Computed values

| compound | symmetry | system | theory | remark | result | experiment |
|---|---|---|---|---|---|---|
| La6Te4SO | C2/m | - | MS-PBEl | - | electronic density of states near the Fermi level (within about 0.4 eV) 0.558 states/eV per atom | - |
| MgPb2SnTe3S | Pm | - | r2SCAN | - | electron band mass 0.16 m0 | - |
| BaPt4O8 | R-3m | - | r2SCAN-L | doubtful: a missing or small moment may come from starting with too little spin, or none | calculated VBM–CBM gap 0.0 eV | - |
| SnNb2O6 | C2/c | -3.6% uniaxial strain along [100] | PBEsol | - | V/N 13 Å3/atom | unstrained SnNb2O6 (C2/c): volume 12.87 Å³/atom (diffraction) |
| CdZn2Se3 | P3m1 | at 3 GPa | Stillinger-Weber (force field) | - | V/N 23 Å3/atom | - |
| MgSc2Zn | P4mm | - | r2SCAN | - | V/N 21 Å3/atom | - |
| Ga2AlP2As | Cm | +0.8% uniaxial strain along [100] | r2SCAN | - | maximum first-shell bond length around aluminum 2.429 Å; mean transverse strain ε_trans -0.180 % | - |
| KZrF5 | Immm | - | BLYP+U | - | static dielectric constant ε_0 7 | - |
| Cs2SnCl4I2 | I4/mmm | - | LDA | - | V/N 32 Å3/atom | - |
| rhombohedral Ba2BiSbO6 | - | - | SevenNet-0 (machine-learned potential) | - | V/N 16 Å3/atom | volume 15.66 Å³/atom (diffraction) |
| Sr2Au | I4/mcm | - | LDA | doubtful: it includes the strain energy of another functional's geometry | formation energy from the elements -0.5 eV atom⁻¹ | - |
| AgAlS2 | P6_3/mmc | - | r2SCAN | - | formation energy from the elements -0.9 eV atom⁻¹ | - |
| KC4N3 | P-1 | - | PET-MAD-S 1.6 (machine-learned potential) | - | V/N 18 Å3/atom | - |
| CuPtSb | F-43m | - | PBEsol | without LO-TO splitting | highest Γ-point phonon frequency 178 cm-1 | - |
| CaMg2P2 | P-3m1 | -2.4% uniaxial strain along [0001] | B3PW91 | - | calculated VBM–CBM gap 2.4 eV | - |
| hcp Ni | - | - | WC+SOC | doubtful | ⟨v_F⟩ 1.981 10⁵ m/s | - |
| LiO2Cl | Cmcm | external pressure of 3 GPa | rVV10 | without LO-TO splitting | highest Γ-point phonon frequency 778 cm-1 | - |
| LiZnBO3 | P-1 | - | MACE-MPA-0+D3(BJ) (machine-learned potential) | - | G_H 33.40 GPa; Young's modulus E in the Hill approximation 86.29 GPa; ν_H 0.292; longitudinal sound speed in the polycrystalline material 5.676 km/s; S-wave velocity of the polycrystalline material 3.078 km/s; θ_D from elastic constants 470.0 K | - |
| TaFe2Rh | I4/mmm | - | PBEsol | - | lowest zone-centre optic mode frequency (negative when imaginary) 134.2 cm-1 | - |
| orthorhombic MgSiN2 | Pna2_1 | +1.6% (001) biaxial strain | PET-OMAD-S (machine-learned potential) | - | strain energy per atom 6.357 meV/atom; ⟨σ_∥⟩ (tension positive) 5.824 GPa | - |
| Cs2VI3F | Immm | - | PBEsol | - | V/N 35 Å3/atom | - |
| ThSe2Cl2 | C2/m | +3% equibiaxial strain in (001), other strain components zero | MACE-MPA-0+D3(BJ) (machine-learned potential) | without LO-TO splitting | highest Γ-point phonon frequency 243 cm-1 | - |
| In2Al2P3Sb | Pmm2 | - | GFN1-xTB (tight binding) | - | V/N 25 Å3/atom | - |
| Sr2MnO3 | Immm | at the lattice parameters of Sr2CuO3 | optPBE-vdW | - | magnetization M 0.6 μ_B/atom | - |
| Cs4BaSr3Bi4 | I-42m | -1.6% biaxial strain in the (001) plane | PET-OMat-S (machine-learned potential) | without LO-TO splitting | highest Γ-point phonon frequency 128 cm-1 | - |
| Pd4SnBi | F-43m | at the lattice parameters of Ag4SnBi | r2SCAN+SOC | - | calculated VBM–CBM gap 0.0 eV | - |
| LaPtO4 | P-1 | at the lattice parameters of LaNiO4 | r2SCAN | doubtful: the cells may be in different spin or electronic states, so their differences needn't come from the stated change | electronic density of states near the Fermi level (within about 0.2 eV) 0.703 states/eV per atom | - |
| HfZrS2Te2 | P-3m1 | +1.5% equibiaxial strain in (0001), other strain components zero | r2SCAN+rVV10 | doubtful | strain energy per atom 4.695 meV/atom | - |
| TiTaSi3C5 | P3m1 | - | v2-sregTM | - | electronic density of states near the Fermi level (within about 0.2 eV) 0.399 states/eV per atom | - |
| CsRbPbZn2S4 | Cm | - | PBEsol | - | formation energy from the elements -0.9 eV atom⁻¹ | - |
| MgSnSe2 | R-3m | at 2 GPa | SOGGA | - | electronic density of states near the Fermi level (within about 0.2 eV) 0.045 states/eV per atom | - |
| ZnHgS2 | P3m1 | - | Stillinger-Weber (force field) | - | lowest zone-centre optic mode frequency (negative when imaginary) 42.72 cm-1 | - |